Computed values

1. La₂TiO₅ (No. 62), (010) in-plane biaxial strain of +1%: PBEsol V/N 15 A^3/atom [expt.: unstrained La2TiO5 (Pnma): volume = 15.47 Å³/atom (diffraction)]
2. Ga₂AlN₃ (No. 156): optB88-vdW V/N 11 A^3/atom
3. cubic scandium nitride, (001) in-plane biaxial strain of -1.5%: PBE V/N 11 A^3/atom [expt.: unstrained ScN (Fm-3m): volume = 10.94 Å³/atom (diffraction)]
4. Au₂O₃ (gold(III) oxide) (No. 43), pressurized to 2 GPa: PET-OMat-S (machine-learned potential) V/N 13 A^3/atom [expt.: Au2O3 (Fdd2) at ambient pressure: volume = 12.95 Å³/atom (diffraction)]
5. Ru₃ZnN (No. 221): PET-OMat-S (machine-learned potential) V/N 13 A^3/atom
6. hexagonal-diamond germanium: GFN1-xTB (tight binding) V/N 24 A^3/atom [expt.: Ge (Fd-3m): volume = 22.63 Å³/atom (diffraction)]
7. InGaTe2 (I4/mcm), at 4 GPa, started as P4/ncc: SevenNet-l3i5 (machine-learned potential) V/N 27 A^3/atom
8. BaTiIr₆Si₄ (No. 191): PBEsol V/N 16 A^3/atom
9. Mg₅Co₉P₇ (No. 174), uniaxial [0001] strain of +2%: PET-OMat-S (machine-learned potential) V/N 13 A^3/atom
10. PbSi3C2Ge2 (Cmm2): PET-MAD-S 1.6 (machine-learned potential) V/N 17 A^3/atom
11. VSi5C6 (P3m1), no spin: PBEsol V/N 11 A^3/atom
12. Ga2B2N3As (Pmm2), at 6 GPa: rev-vdW-DF2 V/N 12 A^3/atom